* tetragonal InNb₃ in P4/mmm: SOGGA11 D(E) averaged from about 0.4 eV below to about 0.4 eV above EF 0.644 states/eV per atom
* tetragonal H₄N₄TiZr₃ in I4mm: HSE calculated electronic band gap 0.39 eV
* cubic F₆InLiRb₂ in Fm3̄m, rubidium-site calcium (Ca(Rb)), 1 in every 8 substituted: r2SCAN+D3(BJ) total spin moment ms of the cell 1 Bohr magnetons, maximum spin magnetic moment on a single atom 0.207 Bohr magnetons
* beta-Mg₂O₄Si, silicon-site arsenic (As(Si)), 1 in every 4 substituted: WC total spin moment ms of the cell 0.999 Bohr magnetons, maximum spin magnetic moment on a single atom 0.291 Bohr magnetons
* Br₆CdV₂, vanadium-site titanium (Ti(V)) in a sheet, 1 in every 10 substituted: r2SCAN+D3(BJ) (remark: doubtful: it includes the strain energy of another functional's geometry) ΔE_sub -0.23 eV
* ceria (CeO2) in Fm-3m: SevenNet-0 (machine-learned potential) average volume per atom 13.6 Å³ per atom; vs lab value: volume = 13.18 Å³/atom (298 K, diffraction)
* Cu2MoSe4 in I-42m: r2SCAN+rVV10 average electron effective mass 1.21 m₀
* B2PSb in R3m: TM calculated electronic band gap 0.25 eV
* rhombohedral CrCsSe₂ in R3m: HSE bulk modulus 45 GPa
* CoC4N6 in Pnnm, Se substituting for N (next to 1 C), 1 in 24: r2SCAN+rVV10 (remark: doubtful: it includes the strain energy of another functional's geometry) ΔE_sub 2.29 eV
* Co23B6 in Fm-3m: mBEEF D(E) averaged from about 0.4 eV below to about 0.4 eV above EF 0.834 states/eV per atom, spin polarisation near the Fermi level -57.51 %, maximum spin magnetic moment on a single atom 2.156 Bohr magnetons
* orthorhombic IrSiZr in Pnma: SevenNet-0 (machine-learned potential) G_VRH 46.80 GPa, modulus of elasticity (Hill average) 129.4 GPa, Voigt-Reuss-Hill Poisson ratio ν_VRH 0.382, longitudinal wave speed cL in a polycrystal 4.819 km s⁻¹, shear sound speed (polycrystalline) 2.103 km s⁻¹, Debye temperature derived from elastic moduli 278.9 K
* hexagonal Au₂Nb in P6/mmm, gold-site nickel (Ni(Au)), 1 in every 18 substituted: HSE D(E) averaged from about 0.4 eV below to about 0.4 eV above EF 0.249 states/eV per atom
* triclinic CrF₅SZn in P1, zinc-site mercury (Hg(Zn)) (4-fold site), 1 in every 4 substituted: r2SCAN+rVV10 total spin moment ms of the cell 12 Bohr magnetons, maximum spin magnetic moment on a single atom 2.534 Bohr magnetons
* Mg2Ga10B3N3P12 in Cm, far pair: r2SCAN+D4 (remark: doubtful: it includes the strain energy of another functional's geometry) pair binding energy (negative = bound) 1.862 eV
* scheelite-type O₄VY, neutral oxygen self-interstitial (Oᵢ), cell size N_atoms = 24: DD-r2SCANH calculated widest band gap in the vicinity of the Fermi level 4.735 eV, calculated HOMO-LUMO energy gap ΔEHL 4.735 eV; vs lab value: undoped O4VY (I41/amd): band gap = 3.7 eV (phosphor host, Eu activated)
* tetragonal Al₈Au in I4/mmm, (110) surface, 12.0-Å-thick slab: LDA (VWN) (remark: doubtful) D(E) averaged from about 0.2 eV below to about 0.2 eV above EF 0.381 states/eV per atom
* hexagonal GeHfIr in P6₃mc, (101̄0) surface, 11.0-Å-thick slab: LDA (remark: doubtful: the cells may differ in a second way, such as a distortion that only some of them made, so their differences needn't come from the stated change) electron work function 4.99 eV
* PS₄Sc, scandium-site tin (Sn(Sc)) in a sheet, 1 in every 6 substituted: GGA-PBEsol ΔE_sub 4.37 eV
* orthorhombic Mo₂Te₈VW in Pmm2, neutral vanadium on the tellurium site (site 2 of 4), cell size N_atoms = 24: TASK (remark: doubtful) D(E) averaged from about 0.4 eV below to about 0.4 eV above EF 0.282 states/eV per atom, spin polarisation near the Fermi level -7.42 %, total spin moment ms of the cell 2.537 Bohr magnetons, maximum spin magnetic moment on a single atom 2.270 Bohr magnetons
* monoclinic PdS₈Ti₄ in C2/m, neutral palladium self-interstitial (Pdᵢ), cell size N_atoms = 26: rev-vdW-DF2 D(E) averaged from about 0.4 eV below to about 0.4 eV above EF 0.406 states/eV per atom
* KLi₂Sb, slab cut parallel to the (010) plane, around 14 Å in thickness, indices relative to the ordered structure's axes, outermost Li exchanged for Ag: HSE conduction band minimum below the vacuum level 2.34 eV
* triclinic Ag₂Au₁₀Ca in P1̄: GAM (remark: doubtful) D(E) averaged from about 0.4 eV below to about 0.4 eV above EF 0.255 states/eV per atom
* tetragonal ordered W₀.₅Mo₀.₅Ge₂ in P4/mmm, (110) surface, 7.0-Å-thick slab: HSE (remark: doubtful: it includes the strain energy of another functional's geometry) E_surf 2.04 J/m2
* MnBSi in P21/m, (010) surface, 4.3 Å film: PBEsol+SOC magnetization M 0.44 μB/atom
* orthorhombic Ba₂S₄Si in Ama2: LDA average electron effective mass 0.92 m₀
* hexagonal MgNiP in P6₃/mmc: AM05 D(E) averaged from about 0.4 eV below to about 0.4 eV above EF 0.477 states/eV per atom
* rhombohedral La₂Sc₃ in R3̄m, (112̄0) surface, 3.4-Å-thick slab: HSEsol (remark: doubtful: it includes the strain energy of another functional's geometry) E_surf 1.12 J/m2
* tetragonal NbO₁₀VW₂ in P4mm, neutral oxygen monovacancy (v(O)) (next to 1 V and 1 W), 28-site supercell, all Δμ = 0 relative to the elemental phases: r²SCAN formation enthalpy 3.52 eV
* Zr4GaSi, (101) film, about 8 Å thick (on the ordered crystal's own axes), with Sn for the outermost Ga: GGA-PBEsol D(E) averaged from about 0.2 eV below to about 0.2 eV above EF 0.894 states/eV per atom
* monoclinic Ir₃Si₅Y₂ in C2/c, silicon-site lead (Pb(Si)) (site 1 of 3), 1 in every 20 substituted: PET-OMAD-S (machine-learned potential) ΔE_sub 2.76 eV
* rhombohedral Br₆LaRbTl₂ in R3, rubidium-site strontium (Sr(Rb)), 1 in every 4 substituted: r2SCAN+D3(BJ) ΔE_sub 0.52 eV